{"formula": "TaCo2Al", "sg": "Fm-3m", "xc": "LDA", "near-Fermi-level density of states (DOS, window half-width ≈ 0.4 eV) [states/eV per atom]": 0.791, "spin polarisation near the Fermi level [%]": -5.78, "maximum atom-resolved spin moment [μB]": 0.721, "measured": "ordered moment = 0.75 μB (for Co)"}
{"formula": "Zr2TiNi", "sg": "P4mm", "xc": "HSEsol", "calculated bandgap energy [eV]": 0.00}
{"formula": "La2Ir4Sn3Sb", "sg": "P-4m2", "case": "V_Sn[0] (4-fold site), 30 atoms per supercell", "xc": "HSE06", "near-Fermi-level density of states (DOS, window half-width ≈ 0.4 eV) [states/eV per atom]": 0.402}
{"formula": "Sr4Ca3", "sg": "I4/mmm", "case": "(1 1 0) face, slab thickness = 9.7 Å", "xc": "HSE06", "near-Fermi-level density of states (DOS, window half-width ≈ 0.2 eV) [states/eV per atom]": 1.246}
{"formula": "ordered Ba0.5Sr0.25Ca0.25", "sg": "R3m", "case": "(11-20) face, slab thickness = 6.2 Å", "xc": "r²SCAN", "remark": "doubtful: the cells may differ in a second way, such as a distortion that only some of them made, so their differences needn't come from the stated change", "surface energy per unit area [J/m²]": 0.38}
{"formula": "Y5ZrSb6", "sg": "C2/m", "xc": "PET-MAD-S 1.6 (machine-learned potential)", "bulk modulus [GPa]": 62}
{"formula": "YAgSe2", "sg": "P3m1", "xc": "MACE-MPA-0 (machine-learned potential)", "atomic volume [Å³ per atom]": 27.1}
{"formula": "FrRb2Ag3As2", "sg": "R-3m", "case": "Se_As, site fraction 1/8", "xc": "HSE06", "remark": "doubtful: it includes the strain energy of another functional's geometry", "energy of substitution [eV]": 0.09}
{"formula": "HgIn2PbCl4", "sg": "C2/m", "case": "(0 1 0) face, slab thickness = 10.8 Å", "xc": "HSE06", "calculated min. direct gap [eV]": 2.454}
{"formula": "ordered SrTe2.5Se0.5", "sg": "Cmm2", "xc": "PBEsol", "electron effective mass [m_e]": 0.19}
{"formula": "CoTi2Se4", "case": "(110) film, about 10 Å thick, with S for the outermost Se", "xc": "PBEsol", "mean nearest-neighbour distance [Å]": 2.362, "thickness t measured between outermost atomic centres [Å]": 9.008, "first-neighbor distance from a substitutional site to the film's host atoms [Å]": 2.244}
{"formula": "CsCl-type SmRh", "case": "(1 1 0) face, slab thickness = 9.7 Å", "xc": "PET-OMat-S (machine-learned potential)", "surface energy per unit area [J/m²]": 1.02}
{"formula": "VSbRh6", "sg": "P4/mmm", "xc": "PBEsol", "atomic volume [Å³ per atom]": 14.2}
{"formula": "Ti2WB2", "sg": "P4/mbm", "case": "(100) surface, 12.0 Å film", "xc": "r²SCAN+D3(BJ)-ATM", "surface energy per unit area [J/m²]": 3.82}
{"formula": "Zr3Pt4Si4", "sg": "C2/m", "xc": "HSEsol", "near-Fermi-level density of states (DOS, window half-width ≈ 0.4 eV) [states/eV per atom]": 0.224}
{"formula": "ScTi2N2", "sg": "Immm", "case": "(1 0 0) face, slab thickness = 9.3 Å", "xc": "vdW-DF2", "calculated bandgap energy [eV]": 0.00}